Calculated properties

Cs<sub>2</sub>IBr (Pmmm), 3 + 3 superlattice | DFT-PBEsol | theoretical density 4.639 g/cc | mean NN distance 3.722 Å | lattice constant a 4.389 Å | lattice parameter b 6.244 Å | lattice constant c 18.52 Å | average distance between I and its 8 nearest neighbours 3.856 Å
RbLaHfZrO<sub>6</sub> (Amm2), 2 + 2 superlattice | DFT-PBE | theoretical density 6.771 g/cc | mean NN distance 2.200 Å | lattice constant a 16.70 Å | lattice parameter b 5.864 Å | lattice constant c 5.911 Å | average distance between Zr and its 6 nearest neighbours 2.105 Å
WMoSeSTe<sub>2</sub> (P3m1), 1 + 1 superlattice | PBE+D3(BJ) | theoretical density 8.472 g/cc | mean NN distance 2.560 Å | lattice constant a 3.353 Å | lattice constant c 13.01 Å | average distance between S and its 3 nearest neighbours 2.427 Å | average distance between Se and its 3 nearest neighbours 2.538 Å
Bi<sub>2</sub>O<sub>2</sub>S (I4/mmm) | DFT-PBE | theoretical density 8.798 g/cc | mean NN distance 2.511 Å | lattice constant a 3.871 Å | lattice constant c 12.14 Å | average distance between S and its 22 nearest neighbours 3.586 Å
HfZrCN (C2/m), 1 + 1 superlattice | DFT-r2SCAN | theoretical density 9.974 g/cc | mean NN distance 2.291 Å | lattice constant a 10.84 Å | lattice parameter b 3.265 Å | lattice constant c 5.654 Å | conventional-cell β 100.0 degrees
TiWAl4 (F-43m) | DFT-PBE | theoretical density 6.139 g/cc | mean NN distance 2.676 Å | lattice constant a 7.163 Å | average distance between Al and its 6 nearest neighbours 2.532 Å
Ge<sub>2</sub>N<sub>2</sub>O (Cmc2<sub>1</sub>) | DFT-PBE | theoretical density 4.375 g/cc | mean NN distance 1.816 Å | lattice constant a 9.459 Å | lattice parameter b 5.850 Å | lattice constant c 5.193 Å | average distance between Ge and its 4 nearest neighbours 1.841 Å; vs experiment: a = 9.312, b = 5.755, c = 5.105 Å (diffraction, on the paper's own axes)
Bi<sub>2</sub>ScAlO<sub>6</sub> (R3m), 1 + 1 superlattice | DFT-PBEsol | theoretical density 7.703 g/cc | mean NN distance 1.984 Å | lattice constant a 5.564 Å | lattice constant c 14.13 Å | average distance between Al and its 6 nearest neighbours 1.919 Å | average distance between Sc and its 6 nearest neighbours 2.089 Å
CdHgZn2Se2Te2 (Pm), 1 + 1 superlattice | DFT-PBEsol | theoretical density 6.328 g/cc | mean NN distance 2.535 Å | lattice constant a 7.434 Å | lattice parameter b 4.308 Å | lattice constant c 7.448 Å | conventional-cell β 109.5 degrees
Ba2ZrPbO6 (P4/mmm), 2 + 2 superlattice | DFT-PBE | theoretical density 7.057 g/cc | mean NN distance 2.305 Å | lattice constant a 4.287 Å | lattice constant c 17.14 Å | average distance between Zr and its 6 nearest neighbours 2.125 Å | average distance between Pb and its 6 nearest neighbours 2.161 Å
Zn<sub>4</sub>S<sub>2</sub>TeSe (P-4m2), 1 + 1 superlattice | DFT-PBE | theoretical density 4.761 g/cc | mean NN distance 2.436 Å | lattice constant a 4.042 Å | lattice constant c 11.36 Å | average distance between Se and its 4 nearest neighbours 2.478 Å | average distance between Te and its 4 nearest neighbours 2.615 Å
MgGeAsP (I212121), 1 + 1 superlattice | DFT-r2SCAN | theoretical density 3.621 g/cc | mean NN distance 2.416 Å | lattice constant a 5.811 Å | lattice parameter b 5.892 Å | lattice constant c 10.87 Å | average distance between As and its 4 nearest neighbours 2.511 Å
AlYO<sub>3</sub> (R-3c) | DFT-PBEsol | theoretical density 5.405 g/cc | mean NN distance 1.957 Å | lattice constant a 5.261 Å | lattice constant c 12.61 Å | average distance between Y and its 12 nearest neighbours 2.627 Å; vs experiment: AlYO3 (Pnma): density = 5.37 g/cm³ (298 K, Ce-activated)
PtPdGe<sub>2</sub> (Pmn2<sub>1</sub>) | DFT-PBE | theoretical density 11.09 g/cc | mean NN distance 2.512 Å | lattice constant a 3.696 Å | lattice parameter b 5.801 Å | lattice constant c 6.238 Å | average distance between Pd and its 10 nearest neighbours 2.769 Å
SSe$_{2}$Sn$_{2}$Te (P2/m, no. 10), superlattice period 2 + 2 | PBE+D3(BJ) | theoretical density 5.875 g/cc | mean NN distance 2.718 Å | lattice constant a 6.696 Å | lattice parameter b 3.866 Å | lattice constant c 12.12 Å | conventional-cell β 90.99 degrees
AlGaSb<sub>2</sub> (P3m1), 3 + 3 superlattice | DFT-r2SCAN | theoretical density 4.837 g/cc | mean NN distance 2.664 Å | lattice constant a 4.340 Å | lattice constant c 21.48 Å | average distance between Ga and its 4 nearest neighbours 2.663 Å | average distance between Al and its 4 nearest neighbours 2.671 Å
Ta4CN2 (I-4m2) | DFT-PBEsol | theoretical density 15.34 g/cc | mean NN distance 2.167 Å | lattice constant a 4.376 Å | lattice constant c 8.637 Å | average distance between Ta and its 4 nearest neighbours 2.181 Å
TaInSe2 (P-6m2) | DFT-PBEsol | theoretical density 8.187 g/cc | mean NN distance 2.667 Å | lattice constant a 3.391 Å | lattice constant c 9.241 Å | average distance between Se and its 3 nearest neighbours 2.573 Å
WN (P6<sub>3</sub>/mmc) | DFT-PBE | theoretical density 16.02 g/cc | mean NN distance 2.177 Å | lattice constant a 2.857 Å | lattice constant c 11.61 Å | average distance between W and its 6 nearest neighbours 2.197 Å; vs experiment: WN (phase not stated): density = 15940 kg/m³
Sr2MnWO6 (Fm-3m) | DFT-PBEsol | theoretical density 6.977 g/cc | mean NN distance 2.113 Å | lattice constant a 7.860 Å | average distance between Sr and its 12 nearest neighbours 2.779 Å; vs experiment: density = 6.59 g/cm³ (cubic, (NH4)3FeF6 type, calculated from lattice constant), a = 8.01 Å (cubic, (NH4)3FeF6 type)
Ni<sub>2</sub>MnFe (P-6m2), 1 + 1 superlattice | DFT-PBEsol | theoretical density 9.064 g/cc | mean NN distance 2.437 Å | lattice constant a 2.452 Å | lattice constant c 8.027 Å | average distance between Fe and its 12 nearest neighbours 2.466 Å | average distance between Mn and its 12 nearest neighbours 2.442 Å
CsRbSn2Br6 (P4/mmm), 2 + 2 superlattice | DFT-PBE | theoretical density 3.795 g/cc | mean NN distance 3.178 Å | lattice constant a 5.892 Å | lattice constant c 23.57 Å | average distance between Cs and its 12 nearest neighbours 4.191 Å | average distance between Rb and its 12 nearest neighbours 4.143 Å
Hf<sub>4</sub>CN (P-42<sub>1</sub>m), 2 + 2 superlattice | DFT-PBE | theoretical density 12.85 g/cc | mean NN distance 2.249 Å | lattice constant a 5.379 Å | lattice constant c 6.609 Å | average distance between N and its 6 nearest neighbours 2.251 Å | average distance between C and its 6 nearest neighbours 2.272 Å
ZrTiMo<sub>2</sub>N<sub>4</sub> (Pmm2), 1 + 1 superlattice | DFT (LDA) | theoretical density 8.054 g/cc | mean NN distance 2.129 Å | lattice constant a 2.918 Å | lattice parameter b 5.427 Å | lattice constant c 5.039 Å | average distance between Ti and its 6 nearest neighbours 2.175 Å